Al5P2AsSb2 (space group R3m) (-2% biaxial strain in the (0001) plane) was studied in r2SCAN, where its minimum optical phonon frequency ω_min at the Γ point (imaginary modes negative) equals 43.62 cm-1.
Within SevenNet-0 (machine-learned potential), YSc3Zn4 (space group P4/mmm) (remark: without LO-TO splitting) is found to have a highest Γ-point phonon frequency of 173 cm-1.
Within r2SCAN, Al2NiRh (space group Fm-3m, #225) is found to have a volumetric mass density of 7.100 g/cm3, an average nearest-neighbor distance of 2.539 Å, an a-axis length of 5.864 Å and a mean distance between the nickel site and the 8 closest atoms of 2.539 Å.
InO2V (space group R-3m, #166) (+1.5% shear deformation between [0001] and [1-100]) was studied in r2SCAN, where its average nearest-neighbor distance equals 2.088 Å, its d_min(O–first shell) equals 2.013 Å and its largest O–ligand distance in the first coordination shell equals 2.016 Å.
AlPS2Se2 (space group P1) was studied in PBEsol (remark: doubtful), where its m_h* (harmonic average over directions) equals 0.814 mₑ.
Ir7Ru (space group Fm-3m, #225) was studied in PET-OMAD-S (machine-learned potential), where its formation enthalpy equals -0.01 eV atom⁻¹.
Within HSE06+D3(BJ), Mo3ReS4Se2Te2 (space group P3m1, #156) is found to have a cell volume per atom of 18.8 Å³/atom.
Within r2SCAN, Ca4I5P (space group C2/m, #12) is found to have a formation enthalpy of -1.90 eV atom⁻¹.
CdMg3SSeTe2 (space group Cm, #8) (external pressure of 3 GPa) was studied in PBEsol, where its cell volume per atom equals 27.2 Å³/atom.
Hf2Ni3Ru3Zr4 (space group I4/mmm, #139) was studied in HSE06, where its formation enthalpy equals -0.57 eV atom⁻¹.
Within LDA, CoCu8IrNi2 (space group I4/mmm, #139) (remark: doubtful) is found to have a spin polarisation near the Fermi level of -20.94 %.
HfMnO3 (space group R-3, #148) (in the unit cell of MnPtO3) was studied in mBEEF, where its highest spin moment of any atom equals 4.519 μ_B.
BaLi4Sb4Sr3 (space group C2/m, #12) was studied in PET-OMat-S (machine-learned potential), where its minimum optical phonon frequency ω_min at the Γ point (imaginary modes negative) equals 58.78 cm-1.
As2Ga2In5P5 (space group R3m, #160) (-0.75% (0001) biaxial strain) was studied in SCAN+rVV10, where its calculated direct band gap equals 0.376 eV.
Within HSE06, AuOScSe (space group Cmme, #67) is found to have a formation enthalpy of -1.84 eV atom⁻¹.
Experimentally, Cs2LiYCl6 (Fm-3m) has a = 10.479 Å (elpasolite (cubic K2NaAlF6 type), powder X-ray diffraction) and a density of 3.31 g/cm³. elpasolite CLYC (space group Fm-3m, #225) was studied in r2SCAN, where its a-axis length equals 10.47 Å, its volumetric mass density equals 3.319 g/cm3 and its average nearest-neighbor distance equals 2.827 Å.
Within SevenNet-0 (machine-learned potential), CMoN5Ta5 (space group P3m1, #156) is found to have a formation enthalpy of -0.75 eV atom⁻¹.
Experimentally, KS2Y (R-3m) has a volume of 25.54 Å³/atom (293 K, diffraction). Within SCAN, KS2Y (space group P-3m1, #164) is found to have a cell volume per atom of 26.0 Å³/atom.
Within PBEsol, Hf3ScTi4P4 (space group I4mm) is found to have a cell volume per atom of 15.7 Å³/atom.
Within r2SCAN, ordered Ge1.5Si1.5C (space group Pmm2, #25) (external pressure of 1.5 GPa) is found to have an a-axis length of 3.508 Å, a b-axis length of 3.547 Å, a cell length c of 10.06 Å, a volumetric mass density of 4.326 g/cm3, an average nearest-neighbor distance of 2.127 Å and a d_min(Si–first shell) of 2.012 Å.
As4Bi2Ga3In3 (space group P3m1, #156) was studied in LDA, where its calculated electronic band gap equals 0.00 eV.
Within r2SCAN, nickel orthosilicate spinel (-0.8% (110) biaxial strain) is found to have a minimum optical phonon frequency ω_min at the Γ point (imaginary modes negative) of 167.7 cm-1.
Within PBEsol, BaHf2O6Pb (space group Imm2, #44) is found to have a volumetric mass density of 9.263 g/cm3, an average nearest-neighbor distance of 2.165 Å, an a-axis length of 5.854 Å, a b-axis length of 8.267 Å, a cell length c of 5.909 Å and a mean distance between the barium site and the 5 closest atoms of 2.876 Å.
Within r2SCAN, Mg3SeTe3Zn (space group Pmm2, #25) is found to have an average ε_∞ of 5.403 and a n_∞ (orientational average) of 2.324.